HSE06@PBE predicts that the Hg_{Al} defect (site 2 of 2) in monoclinic Al4CdO7 (C2/c, No. 15) (12.5% Hg) has a calculated largest gap near E_F of 2.881 eV, a calculated occupied-unoccupied gap of 1.188 eV, a net spin magnetization integrated over the cell of 1 μ_B and a maximum site-projected spin moment of 0.178 μ_B.
vdW-DF-cx predicts that the neutral V_{Ge} defect (site 5 of 6) in trigonal ordered Sn0.25Ge0.75 (P3m1, No. 156) (32-atom cell) (remark: doubtful: a label or description may not fit the structure that was computed) has a DOS within ~0.4 eV of E_F of 0.226 states/eV per atom.
PBE predicts that a (001)-oriented surface of orthorhombic Sn2ZnO5 (Cmcm, No. 63) (15.4 Å film) has an electron affinity χ of 5.72 eV.
LDA predicts that the (001) surface of CoSbS (P213) (8.6 Å film) (remark: doubtful: it includes the strain energy of another functional's geometry) has a surface energy per unit area of 1.28 J/m².
PBE+U predicts that the (100) surface of CdZn2S3 (I-4m2) (7.9 Å film) has an ionisation energy of 6.07 eV.
PBE gives a (11-20)-oriented surface of rhombohedral SnZnLi3 (R3m, No. 160) (4.6 Å film) a surface energy per unit area of 0.58 J/m².
RPBE predicts that the neutral V_{Hf} defect in a sheet of HfS2 (36-atom cell) has a vacuum work function of 6.49 eV.
r2SCAN+D3(BJ) gives a nanosheet of monoclinic ordered Sb2S1.5Se1.5 (P2/m, No. 10) (3 layers) an electron affinity χ of 4.92 eV.
Measurements on MgTe (P63mc) find a volume of 32.42 Å³/atom (diffraction). PET-OMAD-S (machine-learned potential) gives cubic MgTe (Fm-3m, No. 225) a cell volume per atom of 25.7 Å³/atom.
PBE predicts that a (11-20)-oriented surface of rhombohedral ordered AlP0.5As0.5 (R-3m, No. 166) (9.1 Å film) has a DOS within ~0.2 eV of E_F of 0.350 states/eV per atom.
PBEsol gives the C_{N} defect (site 3 of 4) in trigonal ordered Ga0.25In0.75N (P3m1, No. 156) (25% C) a cell parameter a of 3.422 angstrom, a unit-cell parameter c of 11.52 angstrom, an avg. dopant–NN distance (4 neighbors) of 2.186 angstrom and a change in cell volume per atom of 1.501 %.
PBEsol gives a (010)-oriented surface of fergusonite NbYO4 (C2/c, No. 15) (16.4 Å film) a surface energy per unit area of 1.30 J/m².
rev-vdW-DF2 gives a nanosheet of orthorhombic ordered Sn0.5Ge0.5Se (Pmc2_1, No. 26) (1 layer) (remark: doubtful) an electron affinity χ of 3.85 eV.
PBE gives cubic TiTa3 (Fm-3m, No. 225) a crystal density of 13.63 g/cm3, a mean nearest-neighbour (NN) spacing of 2.859 angstrom, a cell parameter a of 6.602 angstrom, an average distance between Ta and its 8 nearest neighbours of 2.859 angstrom and an average distance between Ti and its 8 nearest neighbours of 2.859 angstrom.
r2SCAN gives Sc4InAl3N8 (P2/m) a hole effective mass (harmonic mean over directions) of 0.355 m0.
PBEsol gives a neutral Zn vacancy (site 1 of 4) in MgZn4S4Se (Cm) (30-atom cell) (remark: doubtful) a net spin magnetization integrated over the cell of 0.189 μ_B and a maximum site-projected spin moment of 0.035 μ_B.